Simulation summary

Q: What does RPBE give for tetragonal iridium dioxide in No. 136?
A: The spin magnetic moment of Ir is 0.00 Bohr magnetons.

Experiment gives Ta2C (P-3m1) a volume of 13.77 Å³/atom (293 K, diffraction).
Q: What does vdW-DF-cx give for α-Ta2C in P-3m1?
A: The mean atomic volume is 14 A^3/atom.

Measurements on YB6 (Pm-3m) find a = 4.1 Å (cubic).
Task: estimate the PBE+D3 result for cubic yttrium hexaboride in No. 221.
Answer: cell parameter a 4.067 angstrom

Experimentally, K2CuNbS4 (Fddd) has a = 5.585, b = 13.132, c = 23.126 Å (diffraction, on the paper's own axes).
Q: What does PBE+D3 give for orthorhombic K2CuNbS4 in No. 70?
A: The cell parameter a is 5.518 angstrom, the lattice parameter b is 12.865 angstrom and the c lattice constant is 22.685 angstrom.

In the lab, AuIn2 (Fm-3m) shows a = 6.51 Å (CaF2 type).
Task: estimate the r2SCAN+rVV10 result for blue gold (AuIn2).
Answer: cell parameter a 6.526 angstrom

Experimentally, LaRu2 (Fd-3m) has a volume of 19.10 Å³/atom (diffraction).
Task: estimate the optB86b-vdW result for C15 LaRu2 in Fd-3m.
Answer: mean atomic volume 19 A^3/atom

In experiments on Ca2Mg5Si8O22(OH)2 (C2/m), the static permittivity is 7.6 (tremolite).
Q: What does GGA-PBEsol give for tremolite (Ca2Mg5Si8O22(OH)2)?
A: The static relative permittivity is 7.

In the lab, Mn2Sb (P4/nmm) shows a = 4.077, c = 6.543 Å (tetragonal Cu2Sb-type, powder, 300 K, XRD Rietveld refinement).
Q: What does revPBE+D3 give for tetragonal dimanganese antimonide in No. 129?
A: The cell parameter a is 3.847 angstrom and the c lattice constant is 6.315 angstrom.

Experimentally, WB (I41/amd) has a = 3.11, c = 16.92 Å (tetragonal).
Q: What does r2SCAN+D3 give for α-WB in I41/amd?
A: The cell parameter a is 3.118 angstrom and the c lattice constant is 16.835 angstrom.

Task: estimate the BEEF-vdW result for B1 niobium(IV) carbide (remark: the same as its TO mode, since it is a metal in this method).
Answer: zone-center LO phonon frequency 514 cm-1

Q: What does HSEsol give for montebrasite (LiAl(PO4)(OH))?
A: The formation enthalpy is -2.5 eV per atom.

Experimentally, TiN (Fm-3m) has a formation enthalpy of -337.6 kJ/mol, or -1.749 eV/atom (osbornite, 298 K).
Task: estimate the RPA result for titanium mononitride (single point on the r2SCAN geometry) (remark: from hcp Ti).
Answer: formation enthalpy -1.8 eV per atom

Experiment gives Cr3Ga (Pm-3n) a = 4.645 Å (Cr3Si type).
Task: estimate the revPBE+D3 result for A15 Cr3Ga in No. 223.
Answer: cell parameter a 4.529 angstrom

Q: What does vdW-DF2 give for RbBiGeS4 in P21/c?
A: The cell parameter a is 6.933 angstrom, the lattice parameter b is 7.114 angstrom, the c lattice constant is 18.219 angstrom and the interaxial angle β is 108.23 degrees.

Experiment gives CsCl (Pm-3m) a shear modulus of 10 GPa (cubic, 293 K, polycrystal average from single-crystal data), a Young's modulus of 25 GPa (cubic, 293 K, polycrystal average from single-crystal data), a Poisson's ratio of 0.27 (cubic, polycrystal, 293 K), a C11 of 36.4 GPa (cubic, 298 K) and a C12 of 9 GPa (CsCl type, 298 K).
Q: What does vdW-DF-cx give for α-caesium chloride?
A: The isotropic modulus of rigidity is 12.0 GPa, the orientation-averaged Young's modulus is 29.5 GPa, the ν (polycrystalline) is 0.231, the C11 is 37.6 GPa, the C12 is 8.6 GPa and the C13 is 8.6 GPa.

When ZrSiS (P4/nmm) is measured, a = 3.544 Å (tetragonal).
Q: What does r2SCAN-L give for ZrSiS in P4/nmm?
A: The cell parameter a is 3.553 angstrom and the c lattice constant is 8.115 angstrom.